Calculated properties

Q: What does rVV10 give for C$_{31}$H$_{19}$N$_{3}$ in #9?
A: The volume is 10.0 Å³ per atom.
In experiments on it, the volume is 10.31 Å³/atom (102 K, diffraction).

Task: estimate the rev-vdW-DF2 result for W2MoReSe8 in Imm2.
Answer: volume 20.5 Å³ per atom

Q: What does r2SCAN+D3(BJ) give for C4H6N6O3 in C2/c?
A: The volume is 9.4 Å³ per atom.
Measurements on it find a volume of 9.76 Å³/atom (100 K, diffraction).

Q: What does r2SCAN give for LaMnGe in #129 (-1% axial strain in the [001] direction) (remark: doubtful: it relaxed to a cell whose proportions differ from the given one's by over 8%)?
A: The volume is 23.0 Å³ per atom.

Q: What does BEEF-vdW give for monoclinic silver carbonate?
A: The volume is 14.1 Å³ per atom.
In experiments on Ag2CO3 (P21/m), the volume is 12.57 Å³/atom (diffraction).

Q: What does r2SCAN give for PdNi$_{3}$B$_{2}$ in #42?
A: The volume is 9.4 Å³ per atom.

Q: What does LDA give for rock-salt scandium nitride in #225 (biaxially strained by -0.75% in the (110) plane)?
A: The volume is 10.7 Å³ per atom.
In the lab, unstrained ScN (Fm-3m) shows a volume of 11.39 Å³/atom (diffraction).

Task: estimate the PBEsol result for Fe$_{5}$GaGe$_{2}$ in #139.
Answer: volume 11.2 Å³ per atom

Q: What does SevenNet-0 (machine-learned potential) give for In$_{2}$Rh in #140?
A: The volume is 20.8 Å³ per atom.

Q: What does SevenNet-0 (machine-learned potential) give for Ca$_{4}$Ni$_{4}$Al in #12 (biaxially strained by -0.75% in the (010) plane)?
A: The volume is 20.5 Å³ per atom.

Task: estimate the OFR2 result for Ta$_{7}$Pd in #200.
Answer: volume 17.6 Å³ per atom

Task: estimate the r2SCAN result for GeSb$_{2}$S$_{4}$ in #119.
Answer: volume 23.0 Å³ per atom

Q: What does HSE06 give for Cr3B4 in Immm?
A: The volume is 7.7 Å³ per atom.
Measurements on it find a volume of 8.20 Å³/atom (diffraction).

Q: What does HSE06 give for Ba$_{5}$Bi$_{2}$OS in #123?
A: The volume is 37.3 Å³ per atom.

Q: What does HSE06 give for Ru$_{4}$Cu$_{5}$Al$_{3}$ in #156?
A: The volume is 12.9 Å³ per atom.

Q: What does rMS-RPBEl give for ScPtPdCu in #47?
A: The volume is 15.0 Å³ per atom.

Q: What does PET-OMat-S (machine-learned potential) give for Ti$_{4}$Ir$_{2}$Co in #166?
A: The volume is 16.0 Å³ per atom.

Q: What does r2SCAN give for Zr2AuGa3 in R-3m (-1.2% biaxial strain in the (11-20) plane)?
A: The volume is 17.2 Å³ per atom.

Q: What does EAM (force field) give for PdAu in R-3m (+3% biaxial strain in the (11-20) plane)?
A: The volume is 16.3 Å³ per atom.

Q: What does PBEsol give for tantalum arsenide (TaAs) in #109?
A: The volume is 17.1 Å³ per atom.

Task: estimate the PBEsol result for TiAl3-type Pd3In in I4/mmm.
Answer: volume 15.7 Å³ per atom

Task: estimate the r2SCAN result for Mn$_{3}$Al$_{2}$Si in #65 (remark: doubtful: it relaxed to a cell whose proportions differ from the given one's by over 8%).
Answer: volume 12.7 Å³ per atom

Q: What does r2SCAN give for HfZrAg$_{4}$ in #71?
A: The volume is 18.4 Å³ per atom.

Task: estimate the rev-vdW-DF2 result for Si$_{7}$C$_{6}$Ge in #160 (at p = 1 GPa) (remark: doubtful: the cell's symmetry or starting geometry may have kept it from a lower structure).
Answer: volume 11.8 Å³ per atom

Task: estimate the PBEsol result for Hf$_{2}$ZrO in #9.
Answer: volume 17.0 Å³ per atom

Q: What does r2SCAN+D3(BJ) give for TaMo$_{2}$S$_{3}$Se$_{3}$ in #8 (biaxially strained by +0.5% in the (001) plane)?
A: The volume is 19.7 Å³ per atom.

Q: What does WC give for Hg$_{2}$Cd$_{2}$S$_{3}$Se in #25?
A: The volume is 26.0 Å³ per atom.

Task: estimate the HSE06 result for K$_{3}$SbO$_{4}$ in #218 (biaxially strained by -3% in the (001) plane).
Answer: volume 20.0 Å³ per atom

Q: What does PET-OMAD-S+D3(BJ) (machine-learned potential) give for P$_{2}$S$_{7}$ in #2?
A: The volume is 20.3 Å³ per atom.

Task: estimate the r2SCAN result for K$_{2}$BiSbO$_{4}$ in #5.
Answer: volume 18.9 Å³ per atom

Q: What does PBEsol+D3(BJ) give for CdHgSSe in P3m1 (-0.8% biaxial strain in the (0001) plane)?
A: The volume is 26.3 Å³ per atom.

Q: What does GFN1-xTB (tight binding) give for InAl$_{4}$P$_{4}$As in #82?
A: The volume is 22.3 Å³ per atom.